DFT results

formula & symmetry & case & theory & remark & result & lab value \\
\hline
Mo$_3$SSe$_5$ & Cm & - & PBE+D3(BJ) & - & cell volume per atom 19.3 Å3/atom & - \\
TiO$_2$-II & - & (001)-oriented surface, 4.9 Å film & DFT-PBE & - & calculated direct gap E$_g$,dir 2.499 eV & bulk TiO2 (anatase, I41/amd): smallest direct gap 3.5 eV \\
Al$_2$GaSb$_3$ & Cm & neutral aluminum vacancy defect (Vac$_\text{Al}$) (site 1 of 3), 36-atom cell, from the pure elements & DFT-PBEsol & doubtful & ΔE$_f$ 2.22 eV & - \\
Zn$_2$CdS$_2$Se & Imm2 & (100)-oriented surface, 3.9 Å film & HSE06@PBE & - & calculated energy gap 3.34 eV & - \\
Zn$_2$MgTe$_3$ & P3m1 & - & DFT-PBEsol & - & cell parameter a 4.364 Å; length of lattice vector c 10.80 Å; ρ 5.016 g cm⁻³; average nearest-neighbor distance 2.651 Å; minimum distance between any two atoms 2.627 Å & - \\
IrCoGeSi & P21 & - & MACE-MPA-0 (machine-learned potential) & without LO-TO splitting & highest-frequency Γ mode without LO–TO splitting 366 cm^-1 & - \\
Hg$_2$SeTe & Pmc2$_1$ & (110)-oriented surface, 11.6 Å film & r²SCAN+rVV10 & - & calculated energy gap 0.57 eV & - \\
α-Si$_3$N$_4$ & - & gallium substitutional on silicon (Ga$_\text{Si}$) (site 1 of 2), 1 in 12 & PW91 & doubtful & net spin magnetisation per cell 0.498 Bohr magnetons; largest local magnetic moment (spin contribution) 0.094 Bohr magnetons & - \\
rock salt BaO & - & - & DFT-PBEsol & - & cell parameter a 5.533 Å; ρ 6.011 g cm⁻³; average nearest-neighbor distance 2.767 Å; minimum distance between any two atoms 2.767 Å & a = 5.539 Å (298 K, stoichiometric, second camera, X-ray diffraction), density 5.992 g/cm³ (cubic, single crystal, 298 K) \\
In2TeS & Pmn21 & (100) surface, 8.4 Å film & HSE06@PBE & - & ionization energy 5.70 eV & - \\
SnCuO$_2$ & P4mm & 2D form, 3 layers & DFT-r2SCAN & doubtful & electron work function 4.99 eV & - \\
1T-PtSSe & - & 2D form, 1 layer & MS2 & doubtful & ionization energy 6.54 eV & - \\
Zn3Al2SnO8 & Cm & neutral H interstitial, 28-atom cell, from the pure elements & r²SCAN+D3(BJ)-ATM & doubtful: it includes the strain energy of another functional's geometry & ΔE$_f$ 1.78 eV & - \\
WSSe & P$\bar{3}$m1 & 2D form, 1 layer & HSE06@PBE & - & calculated energy gap 2.36 eV & WSSe (P3m1): optical gap 1.89 eV (film, 1 layer, 4 K, reflectance contrast and photoluminescence) \\
Nb$_3$Zr & Cmmm & (010)-oriented surface, 9.6 Å film & DFT-PBEsol & - & electron work function 4.41 eV & - \\
Ga$_4$SbAs$_3$ & P$\bar{4}$3m & - & SCAN & doubtful: the gap is so narrow that the bands may be crossed or inverted & calculated energy gap 0.13 eV & GaAs0.75Sb0.25 (alloy, F-43m): band gap 1.08 eV (film, 300 K, photoemission) \\
Ti$_3$Se$_4$ & P6$_3$/m & (0001)-oriented surface, 7.1 Å film & DFT (LDA) & doubtful: it includes the strain energy of another functional's geometry & surface energy per unit area 1.05 J m⁻² & - \\
Mo$_2$W$_3$ & Fmmm & (010)-oriented surface, 8.9 Å film & RPBE & doubtful & near-Fermi-level density of states (DOS, window half-width ≈ 0.2 eV) 0.824 states/eV per atom & - \\
NbBiS$_2$Se$_2$ & Pm & 2D form, 1 layer & PET-OMat-S+D3(BJ) (machine-learned potential) & - & cleaving energy 0.37 J m⁻² & - \\
ScInO$_3$ & R3c & (11$\bar{2}$0)-oriented surface, 10.9 Å film & DFT-PBEsol & - & ionization energy 6.63 eV & - \\
ZB GaAs & - & (110)-oriented surface, 6.0 Å film & PW91 & doubtful: it includes the strain energy of another functional's geometry & surface energy per unit area 0.63 J m⁻² & surface energy 0.73 J/m² (single crystal, (110) face, indentation bend fracture) \\
SnGe5 & Imm2 & (010) surface, 6.2 Å film, hydrogen-capped & PBE+D3(BJ) & - & ionization energy 4.32 eV & - \\
HfLi$_2$O$_3$ & C2/c & (010)-oriented surface, 13.4 Å film & HSE06@PBE & - & calculated energy gap 4.79 eV & - \\
Ge$_2$BiSb$_3$Te$_8$ & Pm & 2D form, 1 layer & rev-vdW-DF2 & doubtful & ionization energy 5.34 eV & - \\
Al$_4$RuOs & C2/m & - & DFT-PBEsol & - & cell parameter a 8.933 Å; lattice constant b 3.144 Å; length of lattice vector c 6.284 Å; ρ 8.024 g cm⁻³; average nearest-neighbor distance 2.592 Å; interaxial angle β in the conventional cell 110.6 ° & - \\
Sn$_4$As$_3$ & R$\bar{3}$m & (10$\bar{1}$1)-oriented surface, 10.6 Å film & MACE-MPA-0 (machine-learned potential) & - & surface energy per unit area 0.39 J m⁻² & - \\
Ge$_4$H & - & 2D form, with Cl for the outermost H & optB88-vdW & - & electron work function 6.04 eV & - \\
wurtzite BeO & - & - & DFT-PBE & - & cell parameter a 2.713 Å; length of lattice vector c 4.407 Å; ρ 2.956 g cm⁻³; average nearest-neighbor distance 1.657 Å; mean separation ⟨d⟩ between beryllium and its 4 closest neighbors 1.659 Å & a = 2.7 Å (hP4), density 3 g/cm³ (alpha, hexagonal) \\
MoW$_2$ & Fmmm & (001)-oriented surface, 6.7 Å film & DFT-PBE & - & electron work function 4.86 eV & - \\
ST12 Ge & - & - & DFT (LDA) & - & calculated direct gap E$_g$,dir 0.427 eV & - \\
Bi$_4$S$_3$Te$_3$ & C2/m & 2D form, 1 layer & DFT-HSE06 & - & calculated energy gap 0.99 eV & bulk Bi2Te1.5S1.5 (alloy, R-3m): band gap 0.2 eV (ARPES at 10-80 K) \\
SnGe$_2$SeTe$_2$ & P3m1 & (11$\bar{2}$0)-oriented surface, 4.2 Å film & PET-OMAD-S (machine-learned potential) & - & surface energy per unit area 0.26 J m⁻² & - \\